First-principles data

- CuV5O12 in C2, double counting: fixed, kelvin: 600: r2SCAN+DMFT at 600 K with a fixed double counting, paramagnetic energy gap from paramagnetic DMFT 0.0 eV, largest long-lived local moment along one axis in paramagnetic DMFT 1.80 Bohr magnetons, maximum DMFT instantaneous local moment √⟨m_z²⟩ 2.08 Bohr magnetons
- Ba6Al2O8(O2) in I4/m: HSE calculated smallest direct gap 4.00 eV
- dicobalt germanide (Co2Ge) in Pnma, (001) slab: RPBE surface energy γ 1.4 J m-2
- Bi4As2Te3 in P-3m1: the study of doping limits (r2SCAN+rVV10, against HSE06's band edges) depth of the n-type pinning level below the bottom of the conduction band 0.05 eV, p-type dopability limit above the valence band edge 0.24 eV
- CuAu-ordered GaSb0.5As0.5(113) slab in P-4m2: r2SCAN+rVV10 surface energy γ 0.8 J m-2
- TbDy2Pd in Pnma: GGA-PBEsol E_form -0.5 eV per atom
- Sc3Ti5N8 in R-3m: r²SCAN shear modulus G 195 GPa, E 469 GPa
- CuTi8Sn7F48 in I4/mmm: PBE0 volume 19 Å3/atom
- ScRhSi2(112) slab in Pnma: r²SCAN surface energy γ 1.8 J m-2
- Zn15RhO16 in Cm: r²SCAN volume 12 Å3/atom
- CdBeGe2N4 in I-4: r²SCAN volume 11 Å3/atom
- hexagonal tantalum disilicide(22-43) slab: r²SCAN surface energy γ 2.2 J m-2
- Cu6InO8 in Fm-3m: r²SCAN largest site-resolved magnetic moment 0.54 Bohr magnetons, μ0M 0.05 T, absolute spin polarisation at the Fermi level 4 %, energy of the lowest non-ferromagnetic order relative to the ferromagnetic state -44 meV per magnetic atom
- CIPS (CuInP2S6) in Cc: the study of doping limits (r2SCAN+rVV10, against HSE06's band edges) depth of the n-type pinning level below the bottom of the conduction band 1.25 eV
- Y5Bi3 in Pnma: r²SCAN crystal elongation from the Wulff construction 1.03, flatness of the Wulff construction 1, surface area fraction of the dominant form on the equilibrium crystal shape 34 %, weighted surface energy of the Wulff shape 0.84 J m-2, energy of formation of a 5 nm nanocrystal -0.672 eV per atom, Wadell sphericity of the Wulff polyhedron 0.96
- palmierite-type barium orthovanadate: HSE calculated bandgap 5.4 eV [experiment: band gap 3.57 eV (powder, UV-vis diffuse reflectance)]